{"formula": "BAlP2", "sg": "R3m", "case": "(11-20) surface plane, 3.5 Å film", "xc": "DFT-HSE06", "ionization energy [eV]": 6.15}
{"formula": "Sc3BiS2Se2Te2", "case": "2D form", "xc": "DFT-HSE06", "remark": "doubtful", "ionization energy [eV]": 6.14}
{"formula": "galena (PbS)", "sg": "Fm-3m", "case": "(1 1 0) surface plane, 4.3 Å film", "xc": "DFT-PBE", "ionization energy [eV]": 4.83, "expt.": "PbS (Fm-3m): ionisation energy 5 eV (photoemission threshold)"}
{"formula": "PtSnMoSe6", "sg": "R3", "case": "2D form, 1 layer", "xc": "rev-vdW-DF2", "remark": "doubtful", "ionization energy [eV]": 5.39}
{"formula": "In3P2Sb", "sg": "P3m1", "case": "(11-20) surface plane, 6.5 Å film", "xc": "DFT-HSE06", "ionization energy [eV]": 5.38}
{"formula": "rhombohedral BiI3", "case": "2D form, 2 layers", "xc": "DFT (LDA)", "ionization energy [eV]": 6.47, "expt.": "BiI3 (R-3): ionisation energy 6 eV (film, ultraviolet photoelectron spectroscopy)"}
{"formula": "CaSO4", "sg": "F-43m", "case": "(1 1 0) surface plane, 12.0 Å film", "xc": "DFT-PBEsol", "ionization energy [eV]": 7.31}
{"formula": "Ge4Se3Te", "sg": "Cmc21", "case": "sheet, 2 layers", "xc": "LAK", "ionization energy [eV]": 4.20}
{"formula": "Sn3S2Se4", "sg": "Cm", "case": "sheet, 2 layers", "xc": "optB86b-vdW", "remark": "doubtful", "ionization energy [eV]": 6.00}
{"formula": "Janus PtSSe", "sg": "P3m1", "case": "sheet, 2 layers", "xc": "DFT-PBEsol", "remark": "doubtful", "ionization energy [eV]": 5.67}
{"formula": "ZrSn3S8", "sg": "P2/m", "case": "2D form, 1 layer", "xc": "r²SCAN+D3(BJ)", "ionization energy [eV]": 6.95}
{"formula": "GaSb", "case": "(1 1 0) surface plane, 6.6 Å film", "xc": "DFT-PBE", "ionization energy [eV]": 4.59, "expt.": "ionisation energy 4.91 eV ((110) face)"}
{"formula": "ilmenite-type MgGeO3", "sg": "R-3", "case": "(0001) surface plane, 9.2 Å film", "xc": "HSEsol", "ionization energy [eV]": 7.15}
{"formula": "chalcopyrite MgGeP2", "case": "(1 1 0) surface plane, 6.1 Å film", "xc": "DFT-r2SCAN", "ionization energy [eV]": 5.46}
{"formula": "ordered ZnS0.5Se0.5", "sg": "P3m1", "case": "(11-20) surface plane, 5.9 Å film", "xc": "PBEsol+D3(BJ)", "ionization energy [eV]": 6.06}
{"formula": "CaCd2P2", "sg": "P-3m1", "case": "(11-20) surface plane, 8.6 Å film", "xc": "PBE0@PBE", "ionization energy [eV]": 5.02}
{"formula": "Mo3SeS5", "case": "2D form", "xc": "HSE06@PBE", "remark": "doubtful", "ionization energy [eV]": 6.09}
{"formula": "Na2CdSnS4", "sg": "I-42m", "case": "(001) surface, 13.1 Å film", "xc": "DFT-PBEsol", "ionization energy [eV]": 6.20}
{"formula": "LiI", "case": "thin film exposing the (110) face, about 11 Å thick", "xc": "DFT-PBEsol", "ionization energy [eV]": 5.80}
{"formula": "hexagonal-diamond Ge", "sg": "P63/mmc", "case": "(10-10) surface plane, 10.4 Å film, hydrogen-capped", "xc": "WC", "ionization energy [eV]": 4.21}
{"formula": "Ce2O3", "case": "thin film exposing the (0001) face, about 12 Å thick, with S for the outermost O", "xc": "DFT-r2SCAN", "ionization energy [eV]": 5.70}
{"formula": "PdPtS2", "case": "thin film exposing the (100) face, about 9 Å thick ({101} on the underlying tetragonal axes)", "xc": "HSE06@PBE", "ionization energy [eV]": 6.22}
{"formula": "Bi2O2Se", "sg": "I4/mmm", "case": "(1 0 1) surface plane, 11.1 Å film", "xc": "DFT-PBEsol", "ionization energy [eV]": 4.63, "expt.": "Bi2O2Se (I4/mmm): ionisation energy 5.1 eV (n-type, valence band level)"}
{"formula": "LiGaTe2", "sg": "R3m", "case": "(11-20) surface, 19.8 Å film", "xc": "DFT-PBE", "ionization energy [eV]": 5.05}